DFT results

rhombohedral Sn2AsTe (space group R-3m), (11-20) surface, t_film = 4.2 Å | MACE-MPA-0 (machine-learned potential) | surface formation energy 0.17 J m⁻²
TlSe-type InGaSe2 (space group I4/mcm), neutral Ga monovacancy (V_Ga), 32-atom supercell, elemental reference states | PBEsol | formation energy E_f 2.80 eV
MnFe4PdNi4 (space group P4mm), Co substituting for Ni (site 3 of 4), 25% Co | PBEsol | unit cell dimension a 2.576 Å | unit-cell edge length c 17.30 Å | avg. dopant–NN distance (12 neighbors) 2.487 Å | per-atom volume change ΔV/V0 0.483 %
monoclinic Cu2ZrS3 (copper zirconium sulfide) (space group P2_1/m) | rVV10 (remark: doubtful) | direction-averaged hole mass mh (harmonic mean) 1.144 mₑ
tetragonal CeOsSi3 (cerium osmium silicide) (space group I4mm) | optB86b-vdW | density of states within about 0.2 eV of the Fermi energy 1.020 states/eV per atom
CsRbOsO4 (space group I-4), (100) surface, 13.2 Å film | mBEEF (remark: doubtful: it includes the strain energy of another functional's geometry) | surface formation energy 0.20 J m⁻²
Ta2Mn3Si (space group P63/mmc) | r2SCAN | net spin moment 0.60 μB/atom
triclinic Cu2Al2Se2TeS (space group P1) | HSE06 | effective mass of electrons 0.21 mₑ
orthorhombic CaMg5ZnCu intermetallic (space group Imm2) | HSE06 | calculated electronic band gap 0.00 eV
orthorhombic Ti3Nb3C2 (titanium niobium carbide) (space group Pmm2) | r2SCAN | crystallographic density Dx 6.259 g cm⁻³ | ⟨dNN⟩ 2.137 Å | unit cell dimension a 4.487 Å | lattice constant b 8.702 Å | unit-cell edge length c 3.032 Å | mean bond length at the Nb site for 2-fold coordination 2.162 Å
orthorhombic Sr3ZnIn intermetallic (space group Cmcm) | PET-OMat-S (machine-learned potential) | formation energy per atom -0.27 eV/atom
monoclinic Ag2MnF6 (silver manganese fluoride) (space group C2/m), O substitutional on F (O_F) (site 2 of 2), 5.56% O-doped | r2SCAN (remark: doubtful: the run may have ended in a false, metastable or unconverged electronic or spin state) | total magnetization of the cell 10 Bohr magnetons | largest single-site spin moment (m_max) 2.865 Bohr magnetons
trigonal Zr5TiN6 (zirconium titanium nitride) (space group P-3m1), neutral Ti on the Zr site (Ti_Zr) (site 1 of 3), calculated in a cell of 36 atoms | mBEEF | density of states within about 0.4 eV of the Fermi energy 0.353 states/eV per atom
tetragonal VPt12Au3 intermetallic (space group P4/mmm), neutral Pt monovacancy (v_Pt) (site 5 of 5), calculated in a cell of 32 atoms | PBEsol | density of states within about 0.4 eV of the Fermi energy 1.097 states/eV per atom
orthorhombic Au2Sn2Sb (gold tin antimonide) (space group Cmc2_1), Cd substitutional on Sn (Cd_Sn) (next to 3 Au and 1 Sb), sublattice concentration 1/12 | r2SCAN | density of states within about 0.4 eV of the Fermi energy 0.362 states/eV per atom
rhombohedral TiCl2 (titanium dichloride) (space group R3m), two-dimensional (2D) nanosheet, layer count 4 | r²SCAN+D3(BJ) | effective mass of electrons 1.38 mₑ
trigonal Sn3S5Se (space group P31m), two-dimensional (2D) nanosheet, 1 ML | LDA (remark: doubtful) | electron affinity χ 5.32 eV
rhombohedral AlPSe3 (space group R3), two-dimensional (2D) nanosheet, 1 ML | rVV10 | effective mass of electrons 0.20 mₑ
triclinic LiNiSO4F (space group P-1), neutral Ni monovacancy (V_Ni) (site 2 of 2), calculated in a cell of 32 atoms | r2SCAN | average outward displacement of the defect's nearest neighbors 0.118 Å | maximum host-atom displacement Δr_max 0.255 Å
monoclinic Y3Sc3In2N8 (yttrium scandium indium nitride) (space group P2/m), S substitutional on N (S_N) (next to 1 In, 2 Sc and 3 Y), sublattice concentration 1/16 | HSE06 | calculated largest eigenvalue gap in the neighborhood of the Fermi level 1.684 eV | calculated ε(lowest unoccupied) − ε(highest occupied) 0.000 eV
rhombohedral InGa4AlN6 (indium gallium aluminum nitride) (space group R3), neutral Al on the Ga site (Al_Ga) (site 2 of 2), 24-atom supercell, elemental reference states | MACE-MPA-0 (machine-learned potential) | formation energy E_f -1.81 eV
WGe2 (tungsten digermanide), (101)-oriented film, about 12 Å thick, with silicon in place of the outermost germanium | HSE06 | electron work function 5.12 eV
triclinic TeI4 (tellurium tetraiodide) (space group P-1), S substitutional on I (S_I) (1-fold site), sublattice concentration 1/24 | SOGGA (remark: doubtful: it includes the strain energy of another functional's geometry) | substitutional energy 1.73 eV
monoclinic Be2Ge2PAs3 (space group C2), B substitutional on Ge (B_Ge), sublattice concentration 1/8 | HSE06 (remark: doubtful: it includes the strain energy of another functional's geometry) | substitutional energy 1.34 eV
rhombohedral LiSbO3 (lithium antimonate) (space group R-3c) | PBEsol | average volume per atom 10.5 Å³/atom; vs lab value: LiSbO3 (Pnna): volume 10.78 Å³/atom (diffraction)
Nb2MoCo (space group Fm-3m), (110) surface, 4.4 Å film | HSE06 | net spin moment 0.34 μB/atom
β-gallium nitride, Cr substitutional on Ga (Cr_Ga), sublattice concentration 1/27 | r2SCAN | unit cell dimension a 4.501 Å | avg. dopant–NN distance (4 neighbors) 1.954 Å | per-atom volume change ΔV/V0 0.200 %
hexagonal Ti4GaGeN2 (space group P-6m2), (11-20) surface, t_film = 4.5 Å | LDA (remark: doubtful: it includes the strain energy of another functional's geometry) | surface formation energy 2.38 J m⁻²
triclinic Fe2Bi5O12 (iron bismuth oxide) (space group P-1), Se substitutional on O (Se_O) (site 3 of 4), sublattice concentration 1/24 | MS1 (remark: not the ground state; doubtful: it includes the strain energy of another functional's geometry) | substitutional energy 3.60 eV
monoclinic Sr2Mg2Zn3CuSi4 (space group Cm) | r2SCAN | formation energy per atom -0.30 eV/atom
orthorhombic Sc6FeZn5 intermetallic (space group Immm) | r2SCAN | formation energy per atom -0.33 eV/atom
Y3Pd12Bi (space group P4/mmm), neutral Y interstitial, 32-atom cell | mBEEF | density of states within about 0.4 eV of the Fermi energy 0.318 states/eV per atom